Compound	Symmetry	Case	Method	Remark	Result	experimental value
Cu10 Ir5 Ru2 Ta3	No. 123	spin-paired calculation	GGA-PBE	-	density 14.23 g/cm³; cohesive energy 5.73 eV/atom; states at Fermi level 0.44 per eV per atom	-
F6 Ni1 Pd1	No. 225	-	r2SCAN+U	-	lead of parallel spins with both orders on one structure -29.0 meV per magnetic atom; change of the lead of parallel spins for each 1% more volume 1.70 meV per magnetic atom; excess volume of parallel spins over the opposed order 0.25 %; size of the moments with parallel spins over that in the opposed order 1.08; share of the antiparallel order's lead that 1% more volume takes away 5.9 %; lead of the antiparallel order, with both orders on one structure 29 meV per magnetic atom	-
Zn4SeS3	P-43m	-	r2SCAN+rVV10	-	net magnetic moment 0.0 μB/atom	-
Mn1 Rh2 Zr1	No. 225	spin-paired calculation	r²SCAN	-	volume 15 Å³/atom	-
Fe1 Si1 U1	No. 62	-	r²SCAN	-	volume 17 Å³/atom	volume = 16.23 Å³/atom (diffraction)
Ca2 Fe4 O9 Sr2	No. 139	-	r²SCAN	-	net magnetic moment 0.0 μB/atom	-
Br2 F1 Fe1	No. 71	-	r2SCAN+U+rVV10	-	volume 22 Å³/atom	-
antiperovskite Mn3HgN	Pm-3m	-	r²SCAN	-	volume 14 Å³/atom	-
P2 S1 Si2	No. 9	-	HSEsol	-	calculated band gap 2.4 eV	-
Ba3 Mo1 O9 Tc2	No. 123	-	r2SCAN+U	-	net magnetic moment 0.0 μB/atom	-
Cl7 Cs6 F5 V2	No. 123	-	r2SCAN+U	the magnetic order is undecided	largest atomic moment 1.54 μB; magnetisation 0.00 T	-
W2FeB2	Immm	double counting: fixed, kelvin: 600	PBEsol+DMFT at 600 K with a fixed double counting	-	magnetic ions' share of the states at the poorer edge of the gap by DMFT, taken as 0 if there is no gap or a wide band sets it 0.0 %; mean lasting moment of the Fe atoms by DMFT 0.5 μB	-
Pb2PtI6	P21/c	-	r²SCAN	-	density 6.09 g/cm³; energy above competing phases 33 meV/atom; cohesive energy 2.64 eV/atom	-
Ag1 Co1 F5	No. 15	-	PBE+U	-	largest atomic moment 2.94 μB; magnetisation 0.00 T; lead of parallel spins over the best other order -63 meV per magnetic atom	-
manganese uranate (MnUO₄)	No. 74	-	r2SCAN+U	-	largest atomic moment 4.12 μB; magnetisation 0.74 T; lead of parallel spins over the best other order 6 meV per magnetic atom	-
Ba2 K2 O1 Te2	No. 139	-	r²SCAN	-	volume 34 Å³/atom	-